DFT results

Ba3HgNb2O9 in P-3m1 by r²SCAN => G 41 GPa, Young's modulus 113 GPa
KTi3TaSi6As2 in Amm2 by r²SCAN => net magnetization 0.00 Bohr magnetons per atom
RbHfTi2N4(0 0 1) slab in P2_1/m by r²SCAN => E_vac − EF 2.47 eV
dizinc titanate (Zn2TiO4) in R-3 by HSEsol => formation enthalpy -2.29 eV per atom; vs observed: Zn2TiO4 (alloy, Fd-3m): formation enthalpy -1652 kJ/mol (298.15 K, critical compilation of thermochemical measurements)
ordered GaTe0.5Se0.5 in R3m by the study of doping limits (r2SCAN+rVV10, against HSE06's band edges) => E_pin(p-type) − E_VBM -0.87 eV
Bi4TeS5 in P2/m, (001) surface by r2SCAN+rVV10 => VBM depth below vacuum 6.43 eV
Re9Al8Si10 in Pmm2 by r²SCAN => G 171 GPa, Young's modulus 411 GPa
4H-gallium monoarsenide by HSE06 => calculated band gap 1.36 eV; vs observed: GaAs (phase not stated): band gap 1.42 eV (298 K, direct, intrinsic)
Li4Ag5CuCd4In10S24 in P1 by r2SCAN+rVV10 => formation enthalpy -0.78 eV per atom
Fe2OsAlGe2 in I4mm by r²SCAN => V/N 14.3 Å^3/atom
orthorhombic iron(III) molybdate by HSE06 => calculated band gap 3.92 eV
Zn2InGaO5 in P6_3/mmc by r²SCAN => hole self-trapping energy 0.25 eV, hole polaron level above the VBM 0.65 eV
TbLu3Br6 in P2/m by r2SCAN+rVV10 => crystallographic density Dx 6.76 g/cm^3, formation energy ΔEcp relative to the most competing phases 20 meV/atom
PmAlO3 in R-3c by HSE06 (remark: 4f levels left out) => calculated minimum vertical gap between the valence and conduction bands 6.03 eV, bandgap calculated with spin–orbit coupling (SOC) 5.97 eV
V2Ga2C in P-3m1 by r²SCAN => net magnetization 0.00 Bohr magnetons per atom
ordered Li3Sb0.25As0.75 in Pm-3m by HSE06 => V/N 14.9 Å^3/atom